Simulation summary

Task: estimate the MGGAC result for delafossite CuLaO<sub>2</sub>.
Answer: theoretical band gap 2.7 eV

In experiments on MoO3 (Pnma), the band gap is 2.9 eV (direct).
Q: What does M06 give for molybdenum(VI) oxide-II [P2<sub>1</sub>/m, No. 11]?
A: The theoretical band gap is 4.1 eV.

Q: What does HSE06 give for InGa<sub>4</sub>P<sub>2</sub>Bi<sub>3</sub> [Imm2, No. 44]?
A: The theoretical band gap is 0.0 eV.

Q: What does PBEsol give for ordered In<sub>0.6</sub>Ga<sub>0.4</sub>Sb [P4/mmm, No. 123]?
A: The theoretical band gap is 0.0 eV.

Task: estimate the r2SCAN result for PdHfSb [P-62m, No. 189] ((0001)-plane biaxial strain: -0.5%).
Answer: theoretical band gap 0.0 eV

Experiment gives unstrained RhAs (B31, Pnma) a band gap of 0 eV (a metal, no gap).
Q: What does PBEsol give for MnP-type rhodium monoarsenide (uniaxial ε_[001] = +1.6%, ε<sub>⊥</sub> = 0)?
A: The theoretical band gap is 0.0 eV.

Task: estimate the HSE06 result for InScK<sub>2</sub>O<sub>4</sub> [P-6m2, No. 187] ((0001)-plane biaxial strain: -1%).
Answer: theoretical band gap 4.1 eV

As measured, unstrained Ca2PbO4 (orthorhombic, Pbam) has a band gap of 2.94 eV (powder).
Task: estimate the r2SCAN result for calcium orthoplumbate (Ca<sub>2</sub>PbO<sub>4</sub>) [I4/mmm, No. 139] (cell parameters taken from Ca<sub>2</sub>ZrO<sub>4</sub>).
Answer: theoretical band gap 2.0 eV

Q: What does r2SCAN+rVV10 give for NiK<sub>2</sub>H<sub>4</sub> [I4/mmm, No. 139] (sheared by +2.25% between the [001] and [100] axes)?
A: The theoretical band gap is 1.6 eV.

Task: estimate the sX-LDA result for Cu<sub>4</sub>TaMg [F-43m, No. 216].
Answer: theoretical band gap 0.0 eV

In experiments on unstrained S (Fddd), the band gap is 2.65 eV (298 K).
Q: What does GW (G0W0@r2SCAN) give for sulphur (S) [P3<sub>2</sub>21, No. 154] (under biaxial strain of +4.5% in the (11-20) plane, other dimensions fixed)?
A: The theoretical band gap is 3.7 eV.

Task: estimate the PBEsol result for V2Pt3 [Immm] (at 6 GPa).
Answer: theoretical band gap 0.0 eV

Q: What does MVS give for Al<sub>2</sub>GeO [I-42d, No. 122]?
A: The theoretical band gap is 0.0 eV.

Q: What does r2SCAN give for TiAg<sub>4</sub>GeSe<sub>2</sub>Te<sub>4</sub> [Cm, No. 8] (remark: doubtful: the gap is so narrow that the bands may be crossed or inverted)?
A: The theoretical band gap is 0.1 eV.

Q: What does B3LYP give for ordered Sn<sub>0.5</sub>Ge<sub>0.5</sub>S<sub>0.5</sub>Se<sub>0.5</sub> [P2<sub>1</sub>/m, No. 11] (under biaxial strain of +2% in the (001) plane, other dimensions fixed)?
A: The theoretical band gap is 2.2 eV.

Experiment gives Cu2SiS3 (Cc) a band gap of 2.56 eV (powder).
Task: estimate the PBEsol result for monoclinic Cu2SiS3 [Cc].
Answer: theoretical band gap 1.2 eV

Task: estimate the rev-vdW-DF2 result for Pt<sub>2</sub>MoS<sub>6</sub> [C2/m, No. 12].
Answer: theoretical band gap 0.0 eV

Task: estimate the HSE06 result for RhLiSe<sub>2</sub> [P-3m1, No. 164] (under an applied pressure of 8 GPa).
Answer: theoretical band gap 1.0 eV

Task: estimate the HISS result for Ru<sub>4</sub>W<sub>3</sub>Ta<sub>2</sub> [P-3m1, No. 164].
Answer: theoretical band gap 0.0 eV

As measured, HfNiSn (F-43m) has a band gap of 0.22 eV (half-Heusler, approximate, undoped).
Q: What does PBEsol give for half-Heusler hafnium nickel tin?
A: The theoretical band gap is 0.4 eV.

Q: What does r2SCAN+D3(BJ) give for C<sub>3</sub>H<sub>3</sub>BrN<sub>2</sub>S<sub>3</sub> [P2<sub>1</sub>/m, No. 11]?
A: The theoretical band gap is 1.7 eV.

Task: estimate the PBEsol+DMFT result for Ag<sub>3</sub>Cu<sub>2</sub>NiIr [Cm, No. 8].
Answer: theoretical band gap 0.0 eV

Task: estimate the PBEsol result for Sr2Au4AgSn3 [P-4m2].
Answer: theoretical band gap 0.0 eV

Task: estimate the r2SCAN result for GaLuSc<sub>6</sub>O [F-43m, No. 216] (cell parameters taken from Y<sub>6</sub>LuGaO).
Answer: theoretical band gap 0.0 eV

Q: What does GW (G0W0@PBE) give for TlInB2O6 [R-3]?
A: The theoretical band gap is 3.2 eV.

Q: What does DD-RSH-CAM give for Ag2CuPS4 [C2]?
A: The theoretical band gap is 2.7 eV.

In the lab, unstrained NaCl (Fm-3m) shows a band gap of 8.6 eV (298 K).
Task: estimate the PBEsol+D3 result for table salt (NaCl) [R3m, No. 160] ((11-20)-plane biaxial strain: +3%).
Answer: theoretical band gap 4.9 eV

In the lab, ZrS3 (monoclinic, P21/m) at ambient pressure shows an optical gap of 2.17 eV (single crystal, optical transmission).
Task: estimate the HSE06+D3 result for zirconium trisulfide (ZrS<sub>3</sub>) [Cmcm, No. 63] (under an applied pressure of 3 GPa).
Answer: theoretical band gap 1.7 eV

Task: estimate the HSE06+D3 result for carbon monoxide (CO) [Pnma, No. 62].
Answer: theoretical band gap 7.6 eV

Task: estimate the TASK result for Ta<sub>3</sub>NaRb<sub>2</sub>O<sub>9</sub> [P-3m1, No. 164].
Answer: theoretical band gap 3.1 eV

Task: estimate the HSE06 result for ordered LaNi<sub>2</sub>Ga<sub>0.5</sub>Al<sub>1.5</sub> [P-4m2, No. 115].
Answer: theoretical band gap 0.0 eV

Task: estimate the HSE06 result for HfIn<sub>2</sub>Br<sub>2</sub>I<sub>4</sub> [C2/m, No. 12].
Answer: theoretical band gap 2.8 eV